Simulation summary

RuCoPtNi in Pmmm, #47 by GGA-PBEsol → density of states within about 0.2 eV of the Fermi level 1.557 states/eV per atom, mean Fermi velocity 2.740 10⁵ m/s, spin polarisation near the Fermi level -6.95 %, largest spin moment on one atom 1.536 μB
Li$_{2}$Zn$_{4}$PtNi in R$\bar{3}$m, #166 by GGA-PBE → density of states within about 0.2 eV of the Fermi level 0.344 states/eV per atom
Au$_{2}$In in P6$_{3}$/mmc, #194 by PW91 → density of states within about 0.2 eV of the Fermi level 0.283 states/eV per atom
Ti$_{3}$CN$_{2}$ in P$\bar{3}$m1, #164, +1.5% shear strain between [0001] and [11-20] by GGA-PBE → density of states within about 0.2 eV of the Fermi level 0.394 states/eV per atom, energy relative to the unstrained cell 1.375 meV/atom, shear stress 2.991 GPa
Pb2Ge2Se3Te3 in Cm, +4.5% uniaxial strain along [010] by LDA → density of states within about 0.2 eV of the Fermi level 0.504 states/eV per atom, energy relative to the unstrained cell 6.281 meV/atom, uniaxial stress, positive in tension 1.499 GPa
CuCd in Fd$\bar{3}$m, #227 by r²SCAN → density of states within about 0.2 eV of the Fermi level 0.252 states/eV per atom, mean Fermi velocity 14.15 10⁵ m/s
HfPdSe$_{4}$ in P2/m, #10, +1% biaxial strain in the (100) plane by GGA-PBE → density of states within about 0.2 eV of the Fermi level 0.217 states/eV per atom
MoReS$_{4}$, free-standing 2D crystal, -1.6% biaxial strain in its plane by PW91+SOC → density of states within about 0.2 eV of the Fermi level 0.487 states/eV per atom
W$_{3}$Mo$_{3}$B$_{2}$P$_{2}$ in Amm2, #38, +2% biaxial strain in the (001) plane by SCAN → density of states within about 0.2 eV of the Fermi level 0.521 states/eV per atom
GdRuNiSi$_{2}$ in I$\bar{4}$m2, #119, +2.25% uniaxial strain along [001], other dimensions held by LDA (VWN) → density of states within about 0.2 eV of the Fermi level 0.524 states/eV per atom, spin polarisation near the Fermi level -2.33 %, largest spin moment on one atom 6.941 μB
MnCo2Ge in Fm-3m, on the lattice of MnCo2Si by PW91 → density of states within about 0.2 eV of the Fermi level 0.296 states/eV per atom, mean Fermi velocity 5.359 10⁵ m/s, spin polarisation near the Fermi level 98.67 %, largest spin moment on one atom 2.903 μB [measured: unstrained MnCo2Ge (Fm-3m): ordered moment 3.25 μB (for Mn, XMCD)]
SrGaAl$_{2}$Si in P$\bar{3}$m1, #164, +2% uniaxial strain along [1-100] by r²SCAN → density of states within about 0.2 eV of the Fermi level 0.303 states/eV per atom, energy relative to the unstrained cell 2.005 meV/atom, uniaxial stress, positive in tension 1.401 GPa
SiGe$_{7}$ in Cm, #8, +2% biaxial strain in the (010) plane by GGA-PBE → density of states within about 0.2 eV of the Fermi level 0.036 states/eV per atom, energy relative to the unstrained cell 8.513 meV/atom, mean in-plane stress, positive in tension 2.829 GPa
FePd6Ag in P4/mmm by LDA → density of states within about 0.2 eV of the Fermi level 1.082 states/eV per atom, spin polarisation near the Fermi level -26.09 %, largest spin moment on one atom 3.188 μB
CoAg in P$\bar{6}$m2, #187 by r²SCAN → density of states within about 0.2 eV of the Fermi level 0.481 states/eV per atom, mean Fermi velocity 5.658 10⁵ m/s, spin polarisation near the Fermi level -46.89 %, largest spin moment on one atom 1.999 μB
RuCoGeSi in Pmn2$_{1}$, #31 by GGA-PBEsol → density of states within about 0.2 eV of the Fermi level 0.605 states/eV per atom, spin polarisation near the Fermi level -15.55 %, largest spin moment on one atom 0.469 μB
Ni$_{3}$PdSi$_{4}$ in Pm, #6, +2.4% uniaxial strain along [010] by GGA-PBEsol → density of states within about 0.2 eV of the Fermi level 0.267 states/eV per atom, energy relative to the unstrained cell 2.470 meV/atom, uniaxial stress, positive in tension 2.891 GPa
Pd$_{3}$Ni$_{3}$GeSi$_{2}$ in P$\bar{6}$, #174, -3% biaxial strain in the (0001) plane by GGA-PBEsol → density of states within about 0.2 eV of the Fermi level 0.274 states/eV per atom, mean in-plane stress, positive in tension -5.269 GPa
Mn$_{2}$Ni$_{4}$ZnGe in C2/m, #12, +2.4% uniaxial strain along [001], other dimensions held by GGA-PBEsol → density of states within about 0.2 eV of the Fermi level 0.512 states/eV per atom, spin polarisation near the Fermi level -3.08 %, largest spin moment on one atom 3.260 μB, energy relative to the unstrained cell 4.766 meV/atom, uniaxial stress, positive in tension 5.470 GPa
CrSi in P213, +2% biaxial strain in the (001) plane by GGA-PBEsol → density of states within about 0.2 eV of the Fermi level 1.107 states/eV per atom, energy relative to the unstrained cell 12.62 meV/atom, mean in-plane stress, positive in tension 8.351 GPa
TaWCSi in C2/m, #12, +2.4% biaxial strain in the (001) plane by GGA-PBE → density of states within about 0.2 eV of the Fermi level 0.424 states/eV per atom
AgGaO$_{2}$ in P4/mmm, #123 by optB86b-vdW+U (remark: doubtful) → density of states within about 0.2 eV of the Fermi level 0.214 states/eV per atom
Hf2VCN2 in P3m1 by GGA-PBE → density of states within about 0.2 eV of the Fermi level 0.392 states/eV per atom, Drude plasma energy (mean over directions) 4.262 eV, Drude plasma energy (in the basal plane) 4.725 eV, Drude plasma energy (along c) 3.136 eV, resistivity times mean free path, ρλ (mean over directions) 12.25 10⁻¹⁶ Ω m², resistivity times mean free path, ρλ (in the basal plane) 9.801 10⁻¹⁶ Ω m²
A7 Sb, -1% biaxial strain in the (0001) plane by GGA-PBEsol (remark: doubtful) → density of states within about 0.2 eV of the Fermi level 0.115 states/eV per atom
Ta$_{5}$NbN$_{3}$ in Cm, #8, +1% biaxial strain in the (001) plane by r²SCAN → density of states within about 0.2 eV of the Fermi level 0.320 states/eV per atom, energy relative to the unstrained cell 4.449 meV/atom, mean in-plane stress, positive in tension 5.114 GPa
TiS$_{2}$ in P$\bar{3}$m1, #164, +3% biaxial strain in the (0001) plane by GFN1-xTB (tight binding) (remark: doubtful: it relaxed to a cell whose proportions differ from the given one's by over 8%) → density of states within about 0.2 eV of the Fermi level 0.473 states/eV per atom, mean Fermi velocity 0.967 10⁵ m/s, energy relative to the unstrained cell 11.94 meV/atom, mean in-plane stress, positive in tension 3.381 GPa
TaTi$_{3}$Si$_{3}$Ge in Pmm2, #25, -1.2% biaxial strain in the (001) plane by AM05 → density of states within about 0.2 eV of the Fermi level 0.574 states/eV per atom
TaMoCo$_{6}$ in P$\bar{6}$m2, #187, -2.25% biaxial strain in the (0001) plane, other dimensions held by r²SCAN → density of states within about 0.2 eV of the Fermi level 0.861 states/eV per atom, energy relative to the unstrained cell 26.12 meV/atom, mean in-plane stress, positive in tension -17.33 GPa
Cd$_{2}$SeTe in R$\bar{3}$m, #166, +2.4% biaxial strain in the (0001) plane by rSCAN → density of states within about 0.2 eV of the Fermi level 0.245 states/eV per atom, mean Fermi velocity 3.903 10⁵ m/s
Sn3As2 in Pn-3m by AM05+SOC (remark: doubtful: the k-mesh, or the interpolation on it, may be too coarse) → density of states within about 0.2 eV of the Fermi level 0.282 states/eV per atom
Li2HgGa2As in P3m1 by GGA-PBEsol → density of states within about 0.2 eV of the Fermi level 0.188 states/eV per atom
WReS$_{4}$, free-standing 2D crystal, +1% biaxial strain in its plane by LDA → density of states within about 0.2 eV of the Fermi level 0.513 states/eV per atom